{"formula": "ordered FeS0.5Se0.5", "sg": "P4mm, No. 99", "case": "substitutional Cl impurity at the S site (ClS), substitution level 1/8", "xc": "r²SCAN+rVV10", "remark": "doubtful: the cells may be in different spin or electronic states, so their differences needn't come from the stated change", "average distance from the impurity site to the 4 nearest atoms [angstrom]": 2.158}
{"formula": "Hf2NiAl3", "sg": "P6_3/mmc, No. 194", "case": "substitutional Zr impurity at the Hf site (ZrHf), substitution level 1/12", "xc": "DFT-HSE06", "DOS within ~0.4 eV of E_F [states/eV per atom]": 0.610}
{"formula": "Hf3Fe8Ga", "sg": "Cm", "xc": "DFT-PBEsol", "DOS within ~0.4 eV of E_F [states/eV per atom]": 0.852, "spin polarisation near the Fermi level [%]": -2.34, "largest local spin magnetic moment μ_spin [μB]": 1.766}
{"formula": "Sr2Bi2O2S3(010) surface", "sg": "C2/m, No. 12", "case": "thickness t = 7.9 Å", "xc": "MACE-MPA-0 (machine-learned potential)", "surface energy per unit area [J m⁻²]": 0.48}
{"formula": "double perovskite La2NiTiO6(010) surface", "case": "thickness t = 8.3 Å", "xc": "DFT-HSE06", "net spin moment [μB/atom]": 0.20}
{"formula": "Ti3MoC3N(11-20) surface", "sg": "R3m, No. 160", "case": "thickness t = 4.5 Å", "xc": "r²SCAN+SOC", "DOS within ~0.2 eV of E_F [states/eV per atom]": 0.406}
{"formula": "Ta2WMoS8", "sg": "Imm2", "case": "As substituting for S (site 4 of 4), 1 in 16", "xc": "r²SCAN+D3(BJ)", "DOS within ~0.4 eV of E_F [states/eV per atom]": 0.476}
{"formula": "Cu3AsSe4", "sg": "I-42m, No. 121", "xc": "OFR2", "DOS within ~0.4 eV of E_F [states/eV per atom]": 0.395}
{"formula": "Ga2AlNP2", "sg": "P3m1, No. 156", "xc": "WC", "remark": "doubtful: it includes the strain energy of another functional's geometry", "formation enthalpy [eV atom⁻¹]": -0.31}
{"formula": "Y4GaN3", "sg": "P6_3/mmc, No. 194", "case": "neutral antisite Ga on the Y sublattice (GaY) (6-fold site), 48-atom supercell, referenced to the pure elements", "xc": "DFT-r2SCAN", "ΔE_f [eV]": 5.02}
{"formula": "LaYAgCu", "sg": "P4mm, No. 99", "case": "substitutional Fe impurity at the Cu site (FeCu), substitution level 1/8", "xc": "DFT-HSE06", "DOS within ~0.4 eV of E_F [states/eV per atom]": 0.681}
{"formula": "CaV3Sb4", "sg": "Fmmm, No. 69", "case": "substitutional W impurity at the vanadium site (W_V) (site 1 of 2), substitution level 1/12", "xc": "DFT-r2SCAN", "substitution energy [eV]": 1.30}
{"formula": "CrRu3(001) surface", "sg": "Pmmn, No. 59", "case": "thickness t = 13.8 Å", "xc": "MACE-MPA-0 (machine-learned potential)", "surface energy per unit area [J m⁻²]": 2.63}
{"formula": "diiron silicide", "sg": "P4/mmm, No. 123", "case": "substitutional Mn impurity at the Fe site (MnFe) (next to 12 Fe and 2 Si), substitution level 1/16", "xc": "DFT-r2SCAN", "DOS within ~0.4 eV of E_F [states/eV per atom]": 0.635, "spin polarisation near the Fermi level [%]": -25.40, "total magnetization of the cell [μB]": 22.49, "largest local spin magnetic moment μ_spin [μB]": 3.092}
{"formula": "CaMg5Y4(101) surface", "sg": "P4/mmm, No. 123", "case": "thickness t = 11.1 Å", "xc": "DFT-PBEsol", "surface energy per unit area [J m⁻²]": 1.01}
{"formula": "delafossite ScCuO2", "sg": "R-3m, No. 166", "case": "substitutional In impurity at the Sc site (InSc), 25% In-doped", "measured": "undoped ScCuO2 (3-layer polytype, R-3m): optical gap = 3.88 eV (powder, UV-vis absorption spectra)", "xc": "PBEsol0", "theoretical largest E_g near the Fermi energy [eV]": 3.918, "theoretical E_LUMO − E_HOMO [eV]": 3.918}